First-principles data

Calculations on molybdite (MoO3) (at the r2SCAN+rVV10 geometry) with PBE0 (remark: it relaxed far from the starting structure) yield a calculated band gap of 4.0 eV. Measurements on MoO3 (Pnma) find a band gap of 3.2 eV (orthorhombic alpha-MoO3). Calculations on K2PdSe10 (Pbam) with DFT-PBE yield a heat of formation of -0.4 eV atom⁻¹. With HISS, we obtain for stibnite Sb2S3 (Pnma, no. 62) (at the r2SCAN+rVV10 geometry) a calculated band gap of 2.1 eV. As measured, it has a band gap of 1.7 eV (orthorhombic stibnite, single crystal, optical absorption). With BEEF-vdW, we obtain for orthorhombic bixbyite Mn2O3 an a-axis length of 9.508 Å, a b lattice parameter of 9.582 Å and a c lattice constant of 9.518 Å. Experimentally, it has a = 9.408, b = 9.449, c = 9.374 Å (2 K, neutron powder diffraction, on the paper's own axes).